With PET-OMat-S (machine-learned potential), we obtain for a neutral H interstitial in B20 PtAl (P213) (32-atom cell, from the pure elements) a formation energy of 1.01 eV.
Calculations on CoNiCu2 (No. 25) with DFT (LDA) (remark: doubtful: it includes the strain energy of another functional's geometry) yield a formation energy of 0.10 eV per atom.
With rev-vdW-DF2, we obtain for ferric chloride (FeCl3) (No. 149) a formation energy of -0.83 eV per atom. As measured, FeCl3 (R-3) has a formation enthalpy of -96.4 kcal/mol (291 K).
Calculations on a neutral Mo vacancy (site 1 of 2) in TaWMo2P4 (Amm2) (24-atom cell) with DFT-r2SCAN yield a density of states within about 0.4 eV of the Fermi level of 0.312 states/eV per atom.
With DFT-PBE, we obtain for NaY2CuS4 (Cmcm) an electron effective mass of 0.80 electron masses.
With DFT-PBEsol, we obtain for a neutral vacancy on the Ni sublattice (site 1 of 2) in Ni3Sn (No. 59) (32 atoms/cell) a mean outward shift of the defect site's first shell of neighbours of -0.018 Å and a largest shift of a host atom of 0.125 Å.
With DFT-r2SCAN, we obtain for the (110) surface plane of rutile titanium dioxide (No. 136) (6.5 Å thick layer) an electron affinity of 5.00 eV. As measured, TiO2 (rutile, P42/mnm) has an electron affinity of 4 eV (single crystal, derived from Au barrier height, assuming effective mass 9 m0, Au Schottky barrier).
With DFT-r2SCAN, we obtain for the (100) surface of monoclinic InGaO3 (C2/m) (19.1 Å film) an electron affinity of 4.48 eV.
With DFT-PBE, we obtain for the (11-20) surface of Sc2CO (P-6m2) (7.5 Å film) an electron affinity of 2.53 eV.
With DFT-PBE, we obtain for K3Pb (No. 221) a volume of 47.3 Å³ per atom.
With MACE-MPA-0 (machine-learned potential), we obtain for SnGe4Te5 (No. 8) a formation energy of -0.15 eV per atom.
With rev-vdW-DF2, we obtain for NbWGe2Si2 (No. 8) (remark: doubtful: it includes the strain energy of another functional's geometry) a formation energy of -0.17 eV per atom.
Calculations on the (010) surface plane of cobalt ditelluride (CoTe2) (No. 58) (15.5 Å thick layer) with DFT-PBE yield a density of states within about 0.2 eV of the Fermi level of 0.524 states/eV per atom.
With SCAN, we obtain for the (010) surface plane of B3SbAs2 (No. 44) (10.5 Å thick layer) an ionization energy of 4.89 eV.
With DFT-r2SCAN, we obtain for the (100) surface of FeCoNi (I4mm) (4.9 Å film) a density of states within about 0.2 eV of the Fermi level of 0.913 states/eV per atom, a spin polarisation near the Fermi level of -64.49 % and a largest spin moment on one atom of 3.054 μB.
With DFT-PBE, we obtain for the (010) surface plane of CdZnTe2 (No. 8) (11.1 Å thick layer) an ionization energy of 5.18 eV.
Calculations on AgCuZn2 (No. 123) with DFT-PBE yield a volume of 14.6 Å³ per atom.
Calculations on Pr2InGe2 (No. 127) with MACE-MPA-0 (machine-learned potential) yield a volume of 25.5 Å³ per atom. When it is measured, the volume is 24.66 Å³/atom (diffraction).
With rev-vdW-DF2, we obtain for a neutral vacancy on the C sublattice (site 3 of 4) in MoSi3C4 (No. 156) (pure-element reservoirs, 32-atom supercell) (remark: doubtful: it includes the strain energy of another functional's geometry) a formation energy of 1.49 eV.
With DFT-PBE, we obtain for Ge substituting for Ga in InGaN2 (P-4m2) (under -2% of biaxial strain in the (001) plane, 1 in 8) (remark: doubtful) a substitution energy of 0.94 eV.
With r2SCAN+D3(BJ)-ATM, we obtain for a neutral vacancy on the Al sublattice in Ga3AlN2P2 (No. 8) (pure-element reservoirs, 32-atom supercell) (remark: doubtful: it includes the strain energy of another functional's geometry) a formation energy of 4.45 eV.
Calculations on a film with its surfaces parallel to the (11-20) planes of indium nitride (InN) (roughly 7 Å in thickness, outermost In sites occupied by Ga) with DFT-PBE yield an ionization energy of 5.65 eV.
Calculations on Hg2Zn2Se2TeS (No. 160) with PET-OMAD-S (machine-learned potential) yield a volume of 26.0 Å³ per atom.
With AM05, we obtain for Cd2NF (No. 166) a density of states within about 0.2 eV of the Fermi level of 0.153 states/eV per atom, a mean Fermi velocity of 2.266 10⁵ m/s, a shear modulus (Hill average) of 32.74 GPa, a Young's modulus (Hill average) of 88.30 GPa, an elastic constant C11 of 163.5 GPa and an elastic constant C12 of 81.46 GPa.